{"formula": "delafossite CuAlO2", "sg": "R-3m, #166", "case": "uniaxially strained by +0.8% along [11-20]", "xc": "r2SCAN meta-GGA", "remark": "without LO-TO splitting", "ω_max(Γ) [cm^-1]": 771, "experimental value": "unstrained CuAlO2 (delafossite, R-3m): highest zone-centre phonon 767 cm⁻¹ (powder, Raman spectroscopy)"}
{"formula": "RhCu8 intermetallic", "sg": "I4/mmm, #139", "xc": "GFN1-xTB (tight binding)", "remark": "without LO-TO splitting", "ω_max(Γ) [cm^-1]": 154}
{"formula": "CuGa3P2Se2", "sg": "P-4m2, #115", "xc": "DFT-LDA", "remark": "without LO-TO splitting", "ω_max(Γ) [cm^-1]": 380}
{"formula": "MnZn12 intermetallic", "sg": "Im-3, #204", "xc": "GGA-PBEsol", "remark": "without LO-TO splitting", "ω_max(Γ) [cm^-1]": 243}